When the (11-20) surface of Cd3SeTe2 (P3m1) (8.9 Å film) is calculated with LDA, the γ_surf is 0.3 J/m².
When Al2B3InN6 (P31m, #157) is calculated with LDA, the formation enthalpy is -0.9 eV atom⁻¹.
We ran LDA on the (1 0 0) facet of ordered Ga0.5Al0.5As (Pmn21, #31) (6.1 Å film) and found that its conduction band minimum below the vacuum level is 5.1 eV.
We ran rev-vdW-DF2 on a 2D sheet of Bi3SbTe6 (Cm, #8) (2 layers) (remark: doubtful) and found that its conduction band minimum below the vacuum level is 4.6 eV.
We ran PBEsol on Pb substituting for Al (next to 1 Ag and 4 Al) in La2AuAgAl6 (Cmm2) (1 in 18) and found that its substitution energy E_sub is 0.6 eV.
When ordered Al0.75Ga0.25H3 (R-3m, #166) is calculated with AM05, the volume per atom is 12 A^3/atom.
When the (0 1 0) facet of double perovskite O6Sr2WZn (P21/c, #14) (5.7 Å film) is calculated with PBE, the conduction band minimum below the vacuum level is 2.2 eV.
We ran PBEsol on the (1 1 1) facet of strontiofluorite (F2Sr) (16.6 Å film) and found that its γ_surf is 0.4 J/m². As measured, the (111) surface of F2Sr (Fm-3m) has a surface energy of 0.356 J/m² (single crystal, (111) face, cleavage).
We ran PBEsol on Mg5ZnO6 (Cmmm) and found that its unit cell dimension a is 4.221 angstrom, its lattice constant b is 12.67 angstrom, its unit-cell parameter c is 4.221 angstrom, its crystallographic density D_x is 4.163 g cm⁻³, its average nearest-neighbor distance ⟨d_NN⟩ is 2.102 angstrom and its shortest interatomic distance is 2.094 angstrom.
When Al2Ir (P4/mmm) is calculated with r2SCAN, the density of electronic states g(E) within roughly 0.4 eV on either side of the Fermi level is 0.276 states/eV per atom.
When a 2D sheet of AsGeSe (Pnna, #52) (3 layers) is calculated with HSE06@PBE, the ionization potential is 6.1 eV.
When a neutral Mn-on-Ni antisite (site 1 of 2) in MnNi3F8 (P2/m) (24-atom cell) is calculated with PBEsol, the computed largest spacing between adjacent energy levels near the Fermi level is 0.681 eV and the computed HOMO-LUMO gap is 0.681 eV.
When the (110) surface of TiMnGa2 (Pmmm) (8.8 Å film) is calculated with LDA, the work function Φ is 4.5 eV.
We ran PBEsol on vanadium incorporated on the molybdenum sublattice (site 2 of 2) in delta3-MoN (1 in 16) and found that its substitution energy E_sub is -1.2 eV.
We ran PBE+D4 on a 2D sheet of β-GaSe (P63/mmc, #194) (4 layers) and found that its computed min. direct gap is 1.194 eV. As measured, bulk GaSe (P63/mmc) has a smallest direct gap of 1.97 eV (powder, diffuse reflectance).
When Se (P3121, #152) is calculated with PBE+D3(BJ), the unit cell dimension a is 4.062 angstrom and the unit-cell parameter c is 5.129 angstrom. Measurements on it find a = 4.364, c = 4.959 Å (hexagonal, 299 K, X-ray diffraction).
When the (1 1 0) facet of bcc Sr (16.5 Å film) is calculated with LDA (remark: doubtful), the density of electronic states g(E) within roughly 0.2 eV on either side of the Fermi level is 1.064 states/eV per atom.
When Mn_{Ti} in C3Hf2Ti (P-3m1, #164) (1 in 4) is calculated with r²SCAN+rVV10 (remark: doubtful: it includes the strain energy of another functional's geometry), the substitution energy E_sub is 2.8 eV.
When ZnCdSi2O6 (Cm) is calculated with PBEsol, the formation energy referenced to the C2/m phases of ZnSiO3 and CdSiO3 is 4.401 meV/atom.
When a 2D sheet of ordered GeTe0.75Se0.25 is calculated with PBE, the formation enthalpy is -0.1 eV atom⁻¹.
When the (11-20) facet of BrO3Rb (R3m, #160) (9.2 Å film) is calculated with r2SCAN, the γ_surf is 0.2 J/m².
We ran PBEsol on monoclinic Bi2Pd and found that its volume per atom is 25 A^3/atom. As measured, it has a volume of 24.95 Å³/atom (diffraction).
When Nb_{W} in Se4SnW (P-6m2, #187) (1 in 4) is calculated with rev-vdW-DF2, the substitution energy E_sub is -1.5 eV.
When the (1 1 0) facet of MoOS (F-43m, #216) (9.8 Å film) is calculated with PBE, the work function Φ is 4.5 eV.